r2SCAN+rVV10 predicts that one Au atom on free-standing monolayer GaSe with one Se vacancy in the upper face (at the transition state for passing through) (remark: the highest hop lies on one face, not in the crossing) has an energy cost of deforming the sheet of 0.96 eV.

LAK + Boltzmann transport with a constant mean free path gives Hf2Ni3Si4 (Cmce, #64) (relaxed using the r2SCAN functional, a the shortest axis and b the longest) (remark: not checked against measurements) a three-axis-averaged transverse orbital Δρ/ρ(0) at Bℓ = 100 T nm (ℓ the mean free path) of 1.9 %, a three-axis-averaged transverse orbital Δρ/ρ(0) at Bℓ = 1000 T nm (ℓ the mean free path) of 47 %, a longitudinal orbital MR (three-axis average, field × mean free path = 100 T nm) of 0.70 % and a longitudinal orbital MR (three-axis average, field × mean free path = 1000 T nm) of 14 %.

r²SCAN predicts that interstitial O in a TaN(001)/m-HfO2(001)/TaN(001) stack (separation of 2.0 Å from the electrode's top atomic plane facing interface 2, areal concentration 7.5×10¹³ cm⁻²) (remark: one site in one model; unstable Bader basins) has a number of electrons transferred from the defect to the electrode (Bader) of -0.60 and a Bader charge of the O atom of -1.33 e.

Experimentally, AlHf (Cmcm) has a = 3.253, b = 10.822, c = 4.28 Å (on the paper's own axes). RPBE predicts that CrB-type AlHf (axes a < c < b) has an a-axis lattice constant of 3.279 Å, a b of 10.958 Å and a c lattice constant of 4.329 Å.